Computed values

Compound  Symmetry  System  Method  Remark  Result  measured
Y3ScO6  R3  -  DFT-PBEsol  -  volume 14.6 A^3/atom  -
Cu8O2SeS  F-43m  -3% biaxial strain in the (001) plane, other dimensions held  DFT-PBEsol  -  harmonic average of the effective mass of holes over crystal directions 0.303 m0; average in-plane stress (tensile positive) -6.493 GPa  -
LiBe2SnGe  P4/nmm  -  DFT-PBE  doubtful  near-Fermi-level density of states (DOS, window half-width ≈ 0.2 eV) 0.171 states/eV per atom  -
Cs2NaScF6  Fm-3m  -  DFT (LDA)  -  Poisson's ratio ν_H in the Hill approximation 0.281; isotropic aggregate V_P 4.311 km/s; v_t (polycrystal) 2.378 km/s; Debye temperature Θ_D from the average sound velocity 314.2 K  -
Al2GaPAs2  I-4m2  at 2 GPa  TPSS  -  calculated bandgap 1.42 eV  -
ordered Ge0.5Si2.5N4  Pm  -1% uniaxial strain along [100]  DFT-PBE  -  m_e* 0.46 m0  -
CaMgAsI  Pmm2  -  WC  doubtful  harmonic average of the effective mass of holes over crystal directions 1.905 m0  -
yttrium aluminum nitride YAlN2  P3m1  -  DFT-PBE  -  Debye temperature Θ_D from the average sound velocity 437.3 K  -
Zr4Si3Ge  P2/m  -  PET-OMAD-S (machine-learned potential)  without LO-TO splitting  highest Γ-point phonon frequency 358 1/cm  -
ordered W0.25Mo0.75Te2  P-6m2  -  r2SCAN+rVV10  -  ΔH_f -0.25 eV per atom  -
L12 PtPd3  Pm-3m  -  rev-vdW-DF2  -  volume 15.0 A^3/atom  -
ordered CdSe0.75Te0.25  P3m1  -  SevenNet-0 (machine-learned potential)  -  ΔH_f -0.58 eV per atom  -
fluorite-type CoSi2  -  -  DFT-PBE  -  C44 85.09 GPa; Poisson's ratio ν_H in the Hill approximation 0.339; isotropic aggregate V_P 7.331 km/s; v_t (polycrystal) 3.621 km/s; Debye temperature Θ_D from the average sound velocity 515.8 K  C44 84 GPa (single crystal, 298 K, ultrasonic), Debye temperature 520 K (calorimetric, low-temperature specific heat)
Sn2CSi5  Cmm2  -2.25% uniaxial strain along [010]  DFT-PBEsol  -  strain energy E_s 3.973 meV per atom; longitudinal stress in uniaxial tension (+) or compression (−) -2.844 GPa  -
TiRbSSe  Pmm2  -  SevenNet-0 (machine-learned potential)  -  ΔH_f -1.16 eV per atom  -
bismuth telluride Bi2Te3  -  2D slab  RPBE  -  calculated smallest direct gap 1.286 eV  -
titanium tantalum niobium carbide TiTa2NbC4  Cm  -3% biaxial strain in the (010) plane  DFT-PBEsol  -  maximum distance from Ti to its first-shell neighbors 2.180 Å; perpendicular strain ε_⊥ along the (010) normal 1.906 %  -
CoPO4  P3_121  -  DFT (LDA)  -  net magnetization 0.67 μ_B/atom  -
intermetallic CoPt3Al6  P3m1  +2.4% biaxial strain in the (0001) plane  EAM (force field)  -  volume 16.4 A^3/atom  -
strontium lead hafnium oxide SrPbHf2O6  Fm-3m  -  SevenNet-l3i5 (machine-learned potential)  -  G_VRH 89.39 GPa; isotropic Young's modulus in the Voigt–Reuss–Hill (VRH) scheme 227.0 GPa; C11 327.9 GPa; C12 82.80 GPa; C44 72.23 GPa; Poisson's ratio ν_H in the Hill approximation 0.270  -
Hf2N2S  P-3m1  -  DFT-PBEsol  -  harmonic average of the effective mass of holes over crystal directions 0.398 m0; G_VRH 88.40 GPa; isotropic Young's modulus in the Voigt–Reuss–Hill (VRH) scheme 228.1 GPa; C11 311.3 GPa; C12 161.8 GPa  -
TaNb3C4  P-6m2  +2.4% biaxial strain in the (0001) plane  DFT-PBE  -  length of lattice vector a 3.795 Å; cell parameter along the c axis 8.803 Å; D_calc 7.678 g/cm3; mean nearest-neighbour distance 2.191 Å; shortest Ta–neighbor distance in the first coordination shell 2.191 Å; maximum distance from Ta to its first-shell neighbors 2.192 Å  -
iridium silicide IrSi2  Fm-3m  -1.2% uniaxial strain along [001]  rSCAN  -  near-Fermi-level density of states (DOS, window half-width ≈ 0.2 eV) 0.325 states/eV per atom; mean Fermi speed 8.572 10⁵ m/s  -
Li6NiCl8  Fm-3m  -  DFT-PBE  -  D_calc 2.351 g/cm3; mean nearest-neighbour distance 2.501 Å; length of lattice vector a 10.27 Å; mean bond length between the Ni site and its 6 nearest neighbours 2.423 Å  a = 10.235 Å (powder, X-ray diffraction)
intermetallic LiScAuSn  F-43m  -  r2SCAN+rVV10  -  near-Fermi-level density of states (DOS, window half-width ≈ 0.2 eV) 0.504 states/eV per atom; mean Fermi speed 4.425 10⁵ m/s  -
α-Sn  Fd-3m  +1.5% biaxial strain in the (001) plane  PET-OMat-S (machine-learned potential)  -  strain energy E_s 1.909 meV per atom; average in-plane stress (tensile positive) 0.577 GPa  -
CdGeS2  I4/mcm  +3.6% biaxial strain in the (001) plane  DFT (LDA)  -  electronic density of states at the Fermi level N(E_F) 0.353 states/eV per atom  -
GdGa2AlO6  R3  +1.5% uniaxial strain along [0001]  DFT-HSE06  -  calculated bandgap 5.05 eV  -
Ge2SbGaTe5  P3m1  +1% biaxial strain in the (0001) plane  vdW-DF-C09  -  volume 28.6 A^3/atom  -
tetragonal SiS2  I-42d  -  SevenNet-l3i5 (machine-learned potential)  without LO-TO splitting  highest Γ-point phonon frequency 504 1/cm  SiS2 (bulk chain structure of edge-sharing tetrahedra, Ibam): highest zone-centre phonon 630 cm⁻¹ (Raman)
ordered Mg0.5Zn0.5SnO3  R3  +2.4% biaxial strain in the (0001) plane, other dimensions held  DFT-PBEsol  -  mean nearest-neighbour distance 2.070 Å; shortest Zn–neighbor distance in the first coordination shell 2.065 Å; maximum distance from Zn to its first-shell neighbors 2.065 Å  -
wurtzite BP  P63mc  -  PET-MAD-S 1.6 (machine-learned potential)  -  volume 11.7 A^3/atom  BP (F-43m): volume 11.68 Å³/atom (diffraction)